Calculated properties

[HSEsol] rucklidgeite (PbBi2Te4) [R-3m], sheet, 1 layer: calculated minimum direct energy gap = 1.632 eV
[HSE06@PBE] ordered Ga0.2Al0.8As (1 0 0) surface [Imm2], 6.1 Å film: calculated minimum direct energy gap = 1.219 eV
[HSE06@PBE] tantalum oxide (Ta2O5) [Pmmn], (0 1 0)-oriented surface, 6.5 Å film: calculated minimum direct energy gap = 4.804 eV [lab value: bulk Ta2O5 (Amm2): band gap 4.0 eV (powder, diffuse reflectance)]
[DFT-PBEsol] indium gallium aluminum antimonide (In2GaAlSb4) [P3m1], (11-20)-oriented surface, 4.5 Å film: calculated minimum direct energy gap = 1.367 eV
[HSE06@PBE] brizziite (NaO3Sb): calculated minimum direct energy gap = 4.862 eV [lab value: band gap 3.6 eV (ilmenite)]
[DFT-PBE] Br2ClCsGe (0 1 0) surface [Cm], 16.0 Å film: calculated minimum direct energy gap = 2.286 eV
[PBE0@PBE] Ge2N2O (1 1 0) surface [Cmc21], 4.9 Å film: calculated minimum direct energy gap = 4.311 eV
[vdW-DF2] Cs2SiF6 [Fm-3m], (110) surface, 9.4 Å film: calculated minimum direct energy gap = 6.581 eV
[HSEsol] Al4PAs2Sb [R3m], (11-20) surface, 10.2 Å film: calculated minimum direct energy gap = 1.404 eV
[r²SCAN+D3(BJ)-ATM] Mo3S4Se2 [Cm], freestanding sheet, 1 layer: calculated minimum direct energy gap = 1.811 eV
[HSE06@PBE] wolframite InO4Ta (0 0 1) surface [P2/c], 5.2 Å film: calculated minimum direct energy gap = 4.512 eV
[HSE06@PBE] Ga2Al3Sb5 [C2], (100) surface, 19.4 Å film: calculated minimum direct energy gap = 0.973 eV
[PBE0@PBE] tetragonal S2Si (1 1 0) surface [I-42d], 13.3 Å film: calculated minimum direct energy gap = 4.336 eV
[WC] SSe2TeZn4 (1 0 0) surface [I-42m], 8.5 Å film: calculated minimum direct energy gap = 0.704 eV
[PBE+D3(BJ)] ZrNCl [R-3m], sheet, 1 layer: calculated minimum direct energy gap = 2.147 eV [lab value: bulk ZrNCl (R-3m): smallest direct gap 3.4 eV (at an unstated temperature, by optical absorption)]
[DFT (LDA)] Ga3Al2As3Sb2 [I-4m2], (100) surface, 4.2 Å film: calculated minimum direct energy gap = 1.050 eV
[HSE06@PBE] Hf2ZrS2Se4 [Cm], sheet, 1 layer: calculated minimum direct energy gap = 1.621 eV
[HSE06@PBE] 2H-WS2 [P63/mmc]: calculated minimum direct energy gap = 2.320 eV [lab value: smallest direct gap 1.97 eV (spectroscopic ellipsometry)]
[DFT-PBE] magnesium telluride (MgTe) [P63mc], (10-10)-oriented surface, 4.0 Å film: calculated minimum direct energy gap = 2.787 eV [lab value: bulk MgTe (F-43m): band gap 3.6 eV]
[DFT (LDA)] HfPtS2Se2 [Pm], freestanding sheet, 2 layers: calculated minimum direct energy gap = 0.538 eV
[WC] layered hexagonal AlN: calculated minimum direct energy gap = 3.145 eV [lab value: AlN (F-43m): smallest direct gap 5.93 eV (film, spectroscopic ellipsometry)]
[HSEsol] B1 MgO (0 0 1) surface, 12.7 Å film: calculated minimum direct energy gap = 5.007 eV [lab value: bulk MgO (Fm-3m): band gap 7.77 eV (reflectance)]
[revPBE] α-ClCs (1 1 0) surface [Pm-3m], 8.6 Å film: calculated minimum direct energy gap = 4.337 eV [lab value: bulk ClCs (Pm-3m): band gap 8.2 eV]
[HSE06@PBE] PtS2Se2Sn [Pm], freestanding sheet, 2 layers: calculated minimum direct energy gap = 1.757 eV
[HSE06@PBE] B2NP [R3m], (11-20) surface, 7.2 Å film: calculated minimum direct energy gap = 1.776 eV
[PW91] 4H diamond (C) [P63/mmc], (0001)-oriented surface, 4.1 Å film, hydrogen-capped: calculated minimum direct energy gap = 2.952 eV [lab value: bulk C (diamond, Fd-3m): smallest direct gap 7.3 eV (Γ25'v to Γ15c)]
[DFT-PBE] MgPbSeTe (11-20) surface [R3m], 6.4 Å film: calculated minimum direct energy gap = 0.789 eV
[DFT-PBE] rutile O2Ti (1 1 0) surface, 9.7 Å film: calculated minimum direct energy gap = 1.451 eV [lab value: bulk O2Ti (rutile, P42/mnm): smallest direct gap 3.2 eV]
[HSE06@PBE] 1T-HfSe2 [P-3m1], sheet, 4 layers: calculated minimum direct energy gap = 2.326 eV [lab value: bulk HfSe2 (1T, P-3m1): smallest direct gap 2.02 eV (reflectivity)]
[DFT-HSE06] zinc-blende CdSe (1 1 0) surface, 13.1 Å film: calculated minimum direct energy gap = 1.997 eV [lab value: bulk CdSe (sphalerite, F-43m): band gap 1.7 eV (300 K, direct)]
[HSE06+D3(BJ)-ATM] Sn2AsPCl2 [Pm], sheet, 1 layer: calculated minimum direct energy gap = 2.420 eV
[HSE06@PBE] GaAl3N4 [Cm], (010) surface, 7.9 Å film: calculated minimum direct energy gap = 3.621 eV [lab value: Al0.75Ga0.25N (alloy, wurtzite, P63mc): band gap 5.25 eV (film, 300 K, deep-UV photoluminescence)]